Calculated properties

Au$_{12}$In$_{3}$Bi intermetallic in Amm2, No. 38 by GGA-PBEsol => density of states within about 0.4 eV of the Fermi level 0.283 states/eV per atom
Pd2NiAu in P4/mmm, Ag substituting for Au, 25% Ag by r2SCAN-L => density of states within about 0.4 eV of the Fermi level 0.890 states/eV per atom, spin polarisation near the Fermi level -58.72 %, net spin moment of the cell 5.722 μB, largest spin moment on one atom 0.956 μB
Ti$_{3}$AlN (titanium aluminum nitride) in Cmcm, No. 63 by GGA-PBEsol => bulk modulus 155 GPa
Hg$_{2}$Zn$_{6}$SeS$_{7}$ in Pm, No. 6, far configuration by r²SCAN => interaction energy of the pair (negative for attraction) -0.012 eV
HfZr2Ga2 in P4/mbm by OFR2 => density of states within about 0.4 eV of the Fermi level 1.001 states/eV per atom
Ta$_{6}$Zn$_{7}$ intermetallic in R$\bar{3}$m, No. 166, (10$\bar{1}$1) surface plane, 8.5 Å thin film by HISS => work function 4.13 eV
vacancy-ordered double perovskite rubidium hexaiodotellurate in P4/mnc, No. 128, neutral vacancy on the iodine sublattice (3-fold site), simulation box of 36 atoms by HSE => calculated widest gap near the Fermi level 1.248 eV, calculated gap between filled and empty levels 1.248 eV, net spin moment of the cell 1 μB, largest spin moment on one atom 0.400 μB; vs observed: undoped Rb2TeI6 (P4/mnc): optical gap = 1.43 eV (optical)
Cu2Sb3 in R-3c, (10-10) surface, 8.1 Å film by HISS (remark: doubtful: it includes the strain energy of another functional's geometry) => surface energy 0.42 J/m2
CrAl$_{8}$ intermetallic in I4/mmm, No. 139 by DFT-LDA => density of states within about 0.2 eV of the Fermi level 0.553 states/eV per atom, spin polarisation near the Fermi level -5.02 %, largest spin moment on one atom 2.077 μB
CN in Pnnm, No. 58, nickel incorporated on the nitrogen sublattice, 1/24 substitution by r2SCAN+rVV10 => substitution energy 4.18 eV
IrCoAl2 in P4/mmm, (110) surface, 6.2 Å film by GGA-PBEsol => density of states within about 0.2 eV of the Fermi level 0.739 states/eV per atom, largest spin moment on one atom 0.000 μB
Mo3 Rb1 S3 in No. 176, Mn substitutional on Mo, 16.7% Mn doping by GGA-PBEsol => net spin moment of the cell 1 μB, largest spin moment on one atom 1.220 μB